Calculated properties

hybrid DFT (HSE06) predicts that the (11-20) surface of GaBAs2 in P3m1 (11.0 Å film) has a calculated minimum direct band gap of 1.505 eV.
HSEsol predicts that the (010) surface of FrAsH in C2/m (8.6 Å film) has a calculated minimum direct band gap of 0.253 eV.
HISS gives the (001) surface plane of tetragonal ordered Si$_{0.5}$Ge$_{0.5}$ in P4$_{1}$22 (4.2 Å film with H-terminated surfaces) a calculated minimum direct band gap of 3.661 eV.
hybrid DFT (HSE06) gives the (100) surface plane of orthorhombic HgZnSeTe in Pmn2$_{1}$ (8.5 Å thin film) a calculated minimum direct band gap of 1.889 eV.
HISS predicts that rhombohedral SnGe$_{4}$S$_{2}$Se$_{3}$ in R3m (remark: doubtful) has a calculated minimum direct band gap of 0.403 eV.
hybrid DFT (HSE06) predicts that the (010) surface plane of monoclinic InGa$_{4}$P$_{4}$As in Cm (3.9 Å thin film) has a calculated minimum direct band gap of 2.656 eV.
HISS predicts that a freestanding sheet of monoclinic Sn$_{2}$PtS$_{4}$Se$_{2}$ in Cm (2-layer stack) has a calculated minimum direct band gap of 2.324 eV and a hole eff. mass (directional harmonic avg.) of 0.402 m_0.
hybrid DFT (HSE06) predicts that YAgOSe in R-3m has a calculated minimum direct band gap of 1.655 eV and a hole eff. mass (directional harmonic avg.) of 0.770 m_0.
hybrid DFT (HSE06) gives NaCl-type strontium sulphide a calculated minimum direct band gap of 3.992 eV. Measurements on it find a smallest direct gap of 4.83 eV (NaCl structure, 2 K, at X).
HSEsol gives the (11$\bar{2}$0) surface plane of rhombohedral ordered Mg$_{0.5}$Cd$_{0.5}$Se in R$\bar{3}$m (7.9 Å thin film) a calculated minimum direct band gap of 1.355 eV.
SCAN+rVV10 predicts that the (010) surface of Ag2HgSiS3Se in Cm (11.8 Å film) has a calculated minimum direct band gap of 1.161 eV.
HSE06+D3 predicts that a sheet of GaTeSiAs in P3m1 (4 layers) (remark: doubtful) has a calculated minimum direct band gap of 0.700 eV.
hybrid DFT (HSE06) gives the (10$\bar{1}$0) surface plane of trigonal Sr$_{2}$MgS$_{3}$ in P$\bar{3}$m1 (7.0 Å thin film) a calculated minimum direct band gap of 3.202 eV.
hybrid DFT (HSE06) gives the (100) surface of Zn5SSe2Te2 in I-4m2 (6.1 Å film) a calculated minimum direct band gap of 2.346 eV.
r2SCAN+SOC predicts that the (100) surface of LaTiAlGe2 in I-4m2 (4.1 Å film) has a calculated minimum direct band gap of 0.371 eV.
DFT (PBEsol) predicts that the (110) surface plane of cubic SrCaSn in F$\bar{4}$3m (13.6 Å thin film) has a calculated minimum direct band gap of 0.425 eV.
DFT (PBEsol) gives the (010) surface plane of orthorhombic ordered Mg$_{0.5}$Cd$_{0.5}$S in Pna2$_{1}$ (8.1 Å thin film) a calculated minimum direct band gap of 2.583 eV.
HISS+SOC gives the (010) surface of Cu2CdGeS3Te in Cm (4.0 Å film) a calculated minimum direct band gap of 2.707 eV.
HSEsol gives tetragonal ordered PbS$_{0.5}$Se$_{0.5}$ in I4$_{1}$/amd a calculated minimum direct band gap of 0.697 eV. Experimentally, PbS0.5Se0.5 (alloy, Fm-3m) has a band gap of 0.33 eV (300 K).
hybrid DFT (HSE06) predicts that the (11$\bar{2}$0) surface plane of rhombohedral Rb$_{2}$K$_{2}$BeAs$_{2}$ in R$\bar{3}$m (11.4 Å thin film) has a calculated minimum direct band gap of 0.992 eV.
DFT (r2SCAN) gives CsBrF6 in R-3m a calculated minimum direct band gap of 4.206 eV.
HSE06+D3(BJ) predicts that a freestanding sheet of triclinic Te$_{2}$As$_{2}$S in P$\bar{1}$ (2-layer stack) has a calculated minimum direct band gap of 0.711 eV.
hybrid DFT (HSE06) predicts that the (010) surface plane of orthorhombic Sc$_{2}$S$_{2}$Te in Immm (12.6 Å thin film) has a calculated minimum direct band gap of 2.122 eV.
hybrid DFT (HSE06) predicts that the (110) surface of BeCdO2 in I-42d (9.8 Å film) has a calculated minimum direct band gap of 3.300 eV.